DFT results

Hf3WO8 (P-4m2); DFT-r2SCAN; average volume per atom 10.7 Å3/atom
Pt3PdGe2Si2 (Pm), uniaxial strain ∥ [100]: -0.8%; r2SCAN+rVV10; electronic density of states near the Fermi level (within about 0.2 eV) 0.234 states/eV per atom
Ag2Te (Cmce); DFT-PBEsol; electronic density of states near the Fermi level (within about 0.2 eV) 0.108 states/eV per atom; Voigt–Reuss–Hill shear modulus 11.37 GPa; polycrystalline Young's modulus (Hill) 32.32 GPa; energy difference ΔE with respect to the P21/c phase 61.57 meV/atom; ν_VRH 0.421; vL (polycrystal) 3.157 km s⁻¹
CrNbF6 (I4/mmm), +4.5% equibiaxial strain in (001); DFT-r2SCAN; average volume per atom 18.3 Å3/atom [observed: unstrained CrNbF6 (I4/mmm): volume = 16.22 Å³/atom (293 K, diffraction)]
NaAgCuF4 (Pc), under +6.75% shear between [010] and [001]; MS2; largest local spin magnetic moment μ_spin 0.769 Bohr magnetons
Mg2Si (Fm-3m); SevenNet-0 (machine-learned potential); bulk modulus B0 54 GPa [observed: bulk modulus = 55 GPa]
HfGeO4 (I41/a), uniaxial strain ∥ [110]: +1.5%; DFT-PBE; lowest q = 0 optical phonon frequency ν_opt (minus sign if imaginary) 130.7 1/cm
cubic Li3Bi, uniaxial strain ∥ [111]: -1.5%; PBEsol0; calculated smallest valence-to-conduction band gap at the same k-point 2.277 eV
NaNbCl6, sheet, +1.5% biaxial strain in its plane; DFT-PBEsol; electron affinity 5.33 eV
HgZnS2 (P3m1), +1% biaxial strain in the (10-10) plane, other dimensions held; DFT-PBEsol; calculated smallest valence-to-conduction band gap at the same k-point 0.312 eV
Li3PbGaTe4 (P-43m); PW91 (remark: without LO-TO splitting); ω_max(Γ) 310 1/cm
Mo3S4Te2, two-dimensional (2D) nanosheet, uniaxial strain εxx = -1.6%, x ∥ shortest lattice vector; MACE-MPA-0 (machine-learned potential); ΔE vs. the undeformed cell 2.805 meV/atom; 2D uniaxial stress σ (positive in tension) -1.835 N/m